According to r2SCAN+rVV10, NaLiGa2S4 (sodium lithium gallium sulfide) (I-4) has a formation enthalpy of -1.14 eV per atom.
At the GGA-PBEsol level, W3O6(BO3)2 (P1) shows a formation enthalpy of -2.24 eV per atom.
At the r2SCAN with spin-orbit coupling level, BaSn2 intermetallic (P-3m1) shows an E_inv (r2SCAN, negative for inverted bands) of -1.45 eV.
According to DD-r2SCANH with spin-orbit coupling, Li3YN2 (P-3m1) has a DD-r2SCANH minimum direct gap minus fundamental gap of 0.47 eV.
According to r2SCAN+rVV10, TaOI2 (Pmma) (temperature: 300) has a phonon thermal conductivity along the c axis at 300 K from r2SCAN Boltzmann transport calculations of 11.69 W/(m K).
According to LDA against the same mixture, α-YC2 (compare: mixture) has an E(compound) − E(competing-phase mixture) in DFT-LDA of 78 meV per atom.
According to r²SCAN, Zr2Ru3Si (zirconium ruthenium silicide) (R-3m) has a formation enthalpy of -0.62 eV per atom.
At the r2SCAN, of the electrons alone, at long wavelengths level, Li4(BH4)Cl3 (Cc) shows a real part of the refractive index of 1.560 and a birefringence of 0.011.
According to r²SCAN, Cu2CoRhO4 (copper cobalt rhodium oxide) (R-3m) has a volume of 10.7 Å^3/atom.
At the r2SCAN+rVV10 level, matlockite-type DyOCl shows a formation enthalpy of -3.56 eV per atom. As measured, it has a formation enthalpy of -986.2 kJ/mol, or -3.407 eV/atom (powder, average of published experimental values).
According to r2SCAN+rVV10, BaTlP (P63/mmc) has a net magnetic moment μ of 0.00 μB/atom.
According to r2SCAN+rVV10, Tl4Ta2Se11 (P-1) has a volume of 28.1 Å^3/atom. Experiment gives Tl4Ta2Se11 (P-1) a volume of 28.08 Å³/atom (diffraction).
At the LDA level, Hf4ZnSi (hafnium zinc silicide) (P4/mcc) shows a volume of 17.9 Å^3/atom.
At the r2SCAN+rVV10 level, BaAl4 intermetallic (I4/mmm) shows a formation enthalpy of -0.28 eV per atom. Experimentally, BaAl4 (I4/mmm) has a formation enthalpy of -28 kcal/mol (298 K).
According to r²SCAN, BaPtH6 (barium platinum hydride) (R-3m) has a dS/dΩ of the strongest Raman line within 1800–2800 cm⁻¹ of 1795.0 10⁻⁹ per cm and steradian.
At the r2SCAN+rVV10 level, Li3AuSn intermetallic (R3m) shows a volume of 16.3 Å^3/atom.